Calculated properties

Within LDA, InGaPSb (No. 156) (in the InGaAsSb lattice) (remark: without LO-TO splitting) is found to have a highest-frequency Γ mode without LO–TO splitting of 296 cm^-1.

Within LDA, MnCoPd<sub>3</sub>Ni<sub>3</sub> (No. 115) (remark: not the ground state) is found to have a theoretical density of 10.63 g/cc, a mean NN distance of 2.534 angstrom, a cell length a of 3.604 angstrom, a unit cell dimension c of 7.326 angstrom and an average Pd-site bond length (12 nearest neighbors) of 2.571 angstrom.

CoAuSn<sub>8</sub> (No. 21) (-3% uniaxial deformation along [100]) was studied in PBEsol, where its cell length a equals 6.215 angstrom, its b equals 11.44 angstrom, its unit cell dimension c equals 6.433 angstrom, its theoretical density equals 8.750 g/cc, its mean NN distance equals 2.677 angstrom and its shortest Sn–neighbor distance in the first coordination shell equals 2.636 angstrom.

Within PBE, TaWS4 (P-6m2) (-0.5% biaxial strain in the (0001) plane) is found to have an average DOS within approximately ±0.2 eV of the Fermi level of 0.384 states/eV per atom.

half-Heusler NbFeBi (F-43m) was studied in GW (G₀W₀@LDA), where its calculated min. direct gap equals 0.820 eV.

Within LAK, PbZrO<sub>2</sub>Se (No. 123) is found to have a calculated min. direct gap of 1.692 eV.

CoPt (No. 221) was studied in PBEsol (remark: doubtful: the cell is unstable against strain in DFT), where its elastic modulus C<sub>11</sub> equals 129.8 GPa, its elastic modulus C<sub>12</sub> equals 299.1 GPa and its elastic modulus C<sub>44</sub> equals 143.6 GPa.

Within PET-MAD-S 1.6 (machine-learned potential), δ-WN (P-6m2) (+2% biaxial strain in the (0001) plane) is found to have a strain energy of 12.47 meV per atom and a ⟨σ<sub>∥</sub>⟩ (tension positive) of 9.480 GPa.

SrBaPb<sub>2</sub>S<sub>6</sub> (No. 121) (P = 3 GPa) was studied in PBEsol, where its calculated energy band gap equals 0.0 eV.

Within HSE06@PBE, InGe<sub>2</sub>NbO<sub>6</sub> (No. 123) is found to have a calculated energy band gap of 2.2 eV.

Within PBEsol, Ta<sub>5</sub>V<sub>5</sub>N<sub>12</sub> (No. 150) is found to have a cell volume per atom of 10 Å3/atom.

Within MACE-MPA-0 (machine-learned potential), Ti<sub>2</sub>CO<sub>2</sub> (No. 119) (P = 12 GPa) is found to have a cell volume per atom of 11 Å3/atom.

wurtzite CdS was studied in PBE+D3 (remark: without LO-TO splitting), where its highest-frequency Γ mode without LO–TO splitting equals 295 cm^-1. Measurements on CdS (F-43m) find a highest zone-centre phonon of 246 cm⁻¹ (film, 4.1 nm, 100 K, in situ resonant Raman).

InGa<sub>2</sub>As<sub>2</sub>Bi (No. 156) (in the InGa<sub>2</sub>Sb<sub>2</sub>Bi lattice) was studied in LAK, where its average DOS within approximately ±0.2 eV of the Fermi level equals 0.066 states/eV per atom.

Within PBE, Hf2ZrNbN4 (P2/m) (+2.4% biaxial strain in the (001) plane, other dimensions held) is found to have an average DOS within approximately ±0.2 eV of the Fermi level of 0.390 states/eV per atom, a strain energy of 24.08 meV per atom and a ⟨σ<sub>∥</sub>⟩ (tension positive) of 13.32 GPa.

KCNTe (No. 57) was studied in WC, where its electron effective mass m* equals 0.83 m₀.

Within PBE, Hf<sub>2</sub>CSi (No. 59) is found to have a cell volume per atom of 16 Å3/atom.

Cu<sub>2</sub>InGaO<sub>4</sub> (No. 164) (+1.2% uniaxial deformation along [1-100]) was studied in PBEsol (remark: doubtful), where its hole effective mass (harmonic mean over directions) equals 2.879 m₀.

Ge6SSe3Te2 (Cm) was studied in HSE03, where its calculated min. direct gap equals 0.455 eV.

Within PBEsol, GeSi<sub>2</sub>C<sub>2</sub>Sn (No. 156) ((0001) in-plane biaxial strain of +1.2%) is found to have a cell volume per atom of 16 Å3/atom.

Within non-SCC DFTB (tight binding), SiO<sub>2</sub> (No. 46) is found to have a cell volume per atom of 17 Å3/atom. Measurements on SiO2 (P3221) find a volume of 13.03 Å³/atom (diffraction).

Within PBE, TiIr<sub>3</sub>O<sub>8</sub> (No. 12) is found to have a calculated energy band gap of 0.0 eV.

HfSiC<sub>2</sub> (No. 8) ((001) in-plane biaxial strain of -1%) was studied in LDA, where its distance from hafnium to the furthest atom in its first coordination sphere equals 2.394 angstrom and its strain component in the direction normal to (001) equals 0.654 %.

Within PET-OMAD-S (machine-learned potential), ordered GeS<sub>0.375</sub>Se<sub>0.625</sub> (No. 10) is found to have a cell volume per atom of 21 Å3/atom.